First-principles data

beta-tetrabromogermane
functional: r2SCAN+D3(BJ)
cell length a: 10.13 angstrom
cell parameter along the b axis: 6.744 angstrom
c lattice constant: 10.25 angstrom
density: 3.807 g/cm^3
mean distance to the closest neighbouring atom: 2.281 angstrom
conventional unit-cell parameter β: 102.2 degrees
measured: a = 10.183, b = 6.779, c = 10.292 Å (single crystal, 93 K, single-crystal X-ray diffraction, on the paper's own axes)

Cd2MnTe3 [Cm, no. 8], under uniaxial strain of +1% in the [010] direction
functional: GGA-PBEsol
remark: doubtful
hole eff. mass (directional harmonic avg.): 0.310 mₑ